Simulation summary

Task: estimate the DFT-PBEsol result for CaSr4 (R-3m).
Answer: bulk modulus 13 GPa

Task: estimate the DFT-PBEsol result for LaCuAlSi2 (I4mm).
Answer: bulk modulus 97 GPa

Q: What does PET-OMat-S+D3(BJ) (machine-learned potential) give for Cs2LiInI4 (P2/m)?
A: The bulk modulus is 14 GPa.

Task: estimate the DFT-PBEsol result for orthorhombic Mg1 Se2 (Pnnm, no. 58).
Answer: bulk modulus 53 GPa

Task: estimate the DFT (r2SCAN) result for Ba2WO4 (I4/mmm).
Answer: bulk modulus 136 GPa

Q: What does SevenNet-0 (machine-learned potential) give for Ni3In2Ge (P6/mmm)?
A: The bulk modulus is 122 GPa.

Q: What does DFT-PBEsol give for tetragonal F1 K2 Rb1 Te1 (P4/mmm, no. 123)?
A: The bulk modulus is 22 GPa.

Q: What does hybrid DFT (HSE06) give for tetragonal Au1 Ga1 Ni2 (P4/mmm, no. 123)?
A: The bulk modulus is 177 GPa.

Task: estimate the DFT (LDA) result for monoclinic Br2 Ga1 I1 (C2/m, no. 12).
Answer: bulk modulus 11 GPa

Task: estimate the DFT-PBEsol result for tetragonal Al2 Mo1 Rh3 (P4/mmm, no. 123).
Answer: bulk modulus 240 GPa

Task: estimate the AFQMC result for cubic perovskite SrSiO<sub>3</sub>.
Answer: bulk modulus 232 GPa
Experimentally, SrSiO3 (Pm-3m) has a bulk modulus of 211 GPa (diamond-anvil cell P-V data).

Task: estimate the SevenNet-0 (machine-learned potential) result for monoclinic K3 Lu2 Te6 Y1 (C2/m, no. 12).
Answer: bulk modulus 24 GPa

Q: What does LDA+U give for tetragonal Ba1 Mo2 O8 Sr1 (I-4m2, no. 119)?
A: The bulk modulus is 70 GPa.

Q: What does DFT (r2SCAN) give for tetragonal Ge3 La1 Mg4 (P4/mmm, no. 123)?
A: The bulk modulus is 61 GPa.

Task: estimate the PET-OMat-S (machine-learned potential) result for K2NaP (F-43m).
Answer: bulk modulus 18 GPa

Task: estimate the DFT-PBEsol result for Sr4TiSnO8 (C2/m).
Answer: bulk modulus 128 GPa

Q: What does PET-OMat-S (machine-learned potential) give for AsCrF6 (R-3)?
A: The bulk modulus is 30 GPa.

Task: estimate the DFT (r2SCAN) result for orthorhombic Al1 V1 (Cmmm, no. 65).
Answer: bulk modulus 155 GPa

Q: What does DFT-PBEsol give for orthorhombic O5 Ta2 (Cmmm, no. 65) (at a pressure of 4.5 GPa)?
A: The bulk modulus is 250 GPa.

Q: What does DFT-PBEsol give for tetragonal N4 Si2 Sr1 Zn1 (I-4, no. 82)?
A: The bulk modulus is 149 GPa.

Task: estimate the DFT-PBEsol result for tetragonal Ag1 Ti1 Zr4 (P4/mmm, no. 123).
Answer: bulk modulus 105 GPa

Task: estimate the DFT (r2SCAN) result for WN (Pnma).
Answer: bulk modulus 370 GPa
Experimentally, WN (P-6m2) has a bulk modulus of 383 GPa.

Task: estimate the MACE-MPA-0 (machine-learned potential) result for rhombohedral Al1 As4 Ga4 Sb1 (R3m, no. 160).
Answer: bulk modulus 60 GPa

Task: estimate the DFT-PBEsol result for tetragonal As1 Cd1 La1 O1 (P4/nmm, no. 129).
Answer: bulk modulus 70 GPa

Q: What does DFT-PBEsol give for tetragonal Ag1 Li1 Sc2 Te4 (I-4, no. 82)?
A: The bulk modulus is 33 GPa.

Task: estimate the SevenNet-l3i5 (machine-learned potential) result for BaCaHg2Al2 (P-3m1).
Answer: bulk modulus 38 GPa

Task: estimate the SG4 result for Li2Mg2InGaO6 (C2).
Answer: bulk modulus 139 GPa

Task: estimate the DFT (r2SCAN) result for monoclinic As2 Bi2 Hg1 In1 (Pm, no. 6).
Answer: bulk modulus 37 GPa

Q: What does DFT-PBEsol give for hexagonal Ru1 Sc1 Ti1 (P-62m, no. 189)?
A: The bulk modulus is 134 GPa.

Task: estimate the DFT-PBEsol result for Rb3TlCl4 (I4/mmm).
Answer: bulk modulus 18 GPa

Task: estimate the DFT-PBEsol result for Pb3MgS2Se2 (R-3m).
Answer: bulk modulus 60 GPa

Task: estimate the Stillinger-Weber (force field) result for monoclinic Cd2 Hg2 Se3 Te1 (Pm, no. 6).
Answer: bulk modulus 49 GPa